[PBE] altaite (PbTe), (001) surface plane, t_film = 13.1 Å: ionization potential (IP) = 4.64 eV [observed: PbTe (Fm-3m): ionisation energy = 5 eV (photoemission threshold)]
[PBE] CuInSe2 (space group R3m), (11-20) surface, 6.1 Å film: ionization potential (IP) = 4.98 eV [observed: CuInSe2 (I-42d): ionisation energy = 5.65 eV (single crystal, (011) face, photoelectron spectroscopy)]
[PBEsol] Al2AsSb (space group R3m), (11-20) surface plane, t_film = 10.6 Å: ionization potential (IP) = 4.89 eV
[PBEsol] SnGeSe2, isolated sheet (remark: doubtful): ionization potential (IP) = 4.55 eV
[PBEsol] In2PAs (space group R3m), (11-20) surface, 8.5 Å film: ionization potential (IP) = 5.08 eV
[PBEsol] Ga3PAs2 (space group Imm2), (100) surface plane, t_film = 7.9 Å: ionization potential (IP) = 5.09 eV
[optB88-vdW] TiGeO4 (space group P21/c), (001) surface, 9.8 Å film: ionization potential (IP) = 7.00 eV
[PBEsol] InGaAs2 (space group Pmn21), (100) surface plane, t_film = 6.2 Å: ionization potential (IP) = 5.04 eV
[r2SCAN] 2H-WTe2, isolated sheet, 2 layers thick: ionization potential (IP) = 4.76 eV
[PBE] cubic Ag2O (space group Pn-3m), (111) surface plane, t_film = 8.3 Å: ionization potential (IP) = 5.15 eV
[PW91] PbCdSe2 (space group R-3m), (11-20) surface plane, t_film = 8.3 Å: ionization potential (IP) = 4.86 eV
[PBEsol] Cd2SeTe (space group R3m), (11-20) surface plane, t_film = 4.5 Å: ionization potential (IP) = 5.55 eV